Simulation summary

formula; space group; system; theory; remark; result; experiment
MgSnF6; R-3; -; r²SCAN+SOC; -; E_form -2.8 eV/atom; -
chalcopyrite CdGeP2; I-42d; +1% biaxial strain in the (001) plane, other dimensions held; DFT-HSE06; -; "average distance from each atom to its closest neighbor 2.410 Å; shortest Cd–X distance (X in the first shell) 2.588 Å; longest Cd bond length in the first coordination shell 2.588 Å"; -
C2H3AuClN; P21/m; -; BEEF-vdW; "doubtful: it relaxed to a cell whose proportions differ from the given one's by over 8%; without LO-TO splitting"; maximum zone-center phonon frequency (no LO-TO splitting) 3087 cm-1; -
Rb4HgP2; R-3m; -; PBEsol+D3(BJ); -; V/N 36 Å3/atom; -
WPt2Ni2; C2/m; -; DFT-r2SCAN; without LO-TO splitting; maximum zone-center phonon frequency (no LO-TO splitting) 220 cm-1; -
tungsten tetrachloride oxide (WOCl4); I4; -; HSE12+SOC; -; calculated minimum direct energy gap 3.236 eV; -
CsAgSnCl6; P312; [11-20], [1-100] shear strain component = +6.75%; DFT-r2SCAN; -; "total energy per atom referenced to zero strain 2.024 meV per atom; τ 0.280 GPa"; -
TaNb5; Cmmm; -; DFT-r2SCAN; -; V/N 18 Å3/atom; -
Cs2CaCd2S4; C2/m; constrained to the Cs2CaCd2Se4 lattice; DFT-PBEsol; -; calculated energy band gap 1.8 eV; -
K2SnH6; Fm-3m; -; MACE-MPA-0 (machine-learned potential); without LO-TO splitting; maximum zone-center phonon frequency (no LO-TO splitting) 1429 cm-1; -
Zn2InNO2; Cmc21; -; DFT-r2SCAN; -; lowest zone-center optical phonon frequency (negative if imaginary) 89.33 cm-1; -
TiBiS2; P-6m2; [11-20], [0001] shear strain component = +1.8%; PET-OMat-S (machine-learned potential); without LO-TO splitting; maximum zone-center phonon frequency (no LO-TO splitting) 373 cm-1; -
MgAl2Se4; I-42m; -; PET-OMat-S (machine-learned potential); -; "elastic stiffness c44 20.77 GPa; Poisson's ratio (Voigt–Reuss–Hill average) 0.274"; -
Zn7S2Se2Te3; R3m; -; PET-OMat-S (machine-learned potential); -; "elastic stiffness c44 21.61 GPa; Poisson's ratio (Voigt–Reuss–Hill average) 0.290; polycrystalline longitudinal elastic wave velocity v_l 4.093 km/s; v_t (polycrystal) 2.227 km/s; Debye temperature derived from elastic moduli 252.6 K"; -
Sr2Ni3AuZn4; Amm2; -; DFT-r2SCAN; -; "ρ_calc 7.323 g/cm3; average distance from each atom to its closest neighbor 2.579 Å; unit-cell edge length a 5.987 Å; cell length b 5.976 Å; lattice constant c 10.27 Å; average distance d_avg from Au to the 5 nearest atoms 2.650 Å"; -
TaHfWMo; P4mm; -; DFT-r2SCAN; -; "phonon resistivity ρ_ph perpendicular to c at T = 300 K 15.57 micro-ohm cm; c-axis ρ_e-ph at 300 K 17.99 micro-ohm cm; electron-phonon coupling constant λ 0.821; mean free path l_e of conduction electrons at 300 K 4.069 nm"; -
CaY2SnO6; R3; under biaxial strain of +4.5% in the (10-10) plane; GW (G0W0 from PBE); -; calculated energy band gap 4.8 eV; -
Sn2SSe2Te; P3m1; -; rVV10; -; E_form -0.3 eV/atom; -
InAl2GaAsBi3; Pm; pressurized to 3 GPa; PET-MAD-S 1.6 (machine-learned potential); -; lowest zone-center optical phonon frequency (negative if imaginary) 20.73 cm-1; -
HfV2C3; P-3m1; -; LAK; -; V/N 10 Å3/atom; -
Ti7GaN2; Fm-3m; -; SevenNet-0 (machine-learned potential); -; "polycrystalline longitudinal elastic wave velocity v_l 6.234 km/s; v_t (polycrystal) 3.263 km/s; Debye temperature derived from elastic moduli 447.8 K"; -
V4In3; P6/mmm; -; MACE-MPA-0 (machine-learned potential); not the ground state; "elastic stiffness c44 25.67 GPa; Poisson's ratio (Voigt–Reuss–Hill average) 0.346; polycrystalline longitudinal elastic wave velocity v_l 4.219 km/s; v_t (polycrystal) 2.045 km/s; Debye temperature derived from elastic moduli 259.1 K"; -
zirconium(IV) selenide (ZrSe2); P63/mmc; -; sX-LDA; doubtful: the gap is so narrow that the bands may be crossed or inverted; calculated minimum direct energy gap 1.083 eV; ZrSe2 (P-3m1): smallest direct gap = 1.61 eV
Hf3GeSn2; P3m1; -; DFT-PBEsol; doubtful: the cell is unstable against strain in DFT; "elastic stiffness c11 68.11 GPa; elastic stiffness c12 68.27 GPa; elastic stiffness c13 86.73 GPa; elastic stiffness c33 169.4 GPa; elastic stiffness c44 -501.1 GPa"; -
KNaRbIrH6; F-43m; -; PET-OMat-S+D3(BJ) (machine-learned potential); without LO-TO splitting; maximum zone-center phonon frequency (no LO-TO splitting) 2196 cm-1; -
Pb4SSe2Te; P2/m; under biaxial strain of +0.8% in the (001) plane; DFT-r2SCAN; -; V/N 30 Å3/atom; -
Ba2SrAg; P4/mmm; -; DFT-PBEsol; -; calculated energy band gap 0.0 eV; -
Hf2Ti2Ru; R-3m; -; DFT-HSE06; -; lowest zone-center optical phonon frequency (negative if imaginary) 121.8 cm-1; -
Zn3Hg3Se5Te; P3m1; -; DFT-r2SCAN; -; "ρ_calc 6.782 g/cm3; average distance from each atom to its closest neighbor 2.547 Å; unit-cell edge length a 4.214 Å; lattice constant c 21.02 Å; mean Zn-site bond distance (CN = 4) 2.530 Å"; -
TiSiN2O; Cc; -; DFT (LDA); doubtful; conduction-band effective mass 3.38 m_e; -
Mg4CdZnO6; P-3m1; -; DFT-r2SCAN; -; "hole conductivity effective mass (directional harmonic mean) 1.328 m_e; median energy of optical excitations 10.49 eV"; -
CdZn3Se3Te; R3m; -; DFT-PBEsol; -; "unit-cell edge length a 8.291 Å; lattice constant c 10.11 Å; ρ_calc 5.571 g/cm3; average distance from each atom to its closest neighbor 2.501 Å"; -